Within DFT-PBEsol, Ag$_2$B$_2$SSe$_3$ (C2, no. 5) is found to have an atomic volume of 17.7 A^3/atom.
Within PET-MAD-S 1.6 (machine-learned potential), Li$_3$Cs$_2$At$_5$ (C2/m, no. 12) (remark: doubtful: it relaxed to a cell whose proportions differ from the given one's by over 8%) is found to have an atomic volume of 44.4 A^3/atom.
Within MEAM (force field), NiPt$_5$ (P$\bar{6}$2m, no. 189) is found to have an atomic volume of 14.5 A^3/atom.
Within OFR2, CoPt7 (Fm-3m) is found to have an atomic volume of 14.7 A^3/atom.
Within DFT-r2SCAN, VFe4AlSi2 (R-3m) is found to have an atomic volume of 10.7 A^3/atom.
Within DFT-PBEsol, BaS (P63/mmc) is found to have an atomic volume of 31.1 A^3/atom. In the lab, BaS (Fm-3m) shows a volume of 32.58 Å³/atom (diffraction).
Within DFT-r2SCAN, LaBa$_3$O$_4$ (I4/mmm, no. 139) is found to have an atomic volume of 20.0 A^3/atom.
Within r2SCAN+D3(BJ), ZrW$_3$S$_6$Te$_2$ (Imm2, no. 44) is found to have an atomic volume of 20.9 A^3/atom.
Within BEEF-vdW, InFe$_7$N$_2$ (Fm$\bar{3}$m, no. 225) is found to have an atomic volume of 11.6 A^3/atom.
NiMo$_2$W$_2$ (P1, no. 1) was studied in PET-OMat-S (machine-learned potential), where its atomic volume equals 15.1 A^3/atom.
PtCu (Pmc21) was studied in MEAM (force field), where its atomic volume equals 13.6 A^3/atom.
YBaSe$_2$H (P4/mmm, no. 123) was studied in PET-OMAD-S (machine-learned potential), where its atomic volume equals 25.7 A^3/atom.
Ag$_2$GeS$_3$ (P2$_1$/c, no. 14) was studied in DFT-PBEsol, where its atomic volume equals 21.9 A^3/atom. In experiments on Ag2GeS3 (Cmc21), the volume is 22.06 Å³/atom (diffraction).
Within DFT-HSE06, V6AlFeN2 (Amm2) is found to have an atomic volume of 11.1 A^3/atom.
NbMoWSSe5 (Cm) was studied in r2SCAN+D3(BJ), where its atomic volume equals 20.5 A^3/atom.
pyrite-type SnN$_2$ was studied in DFT-r2SCAN, where its atomic volume equals 11.0 A^3/atom.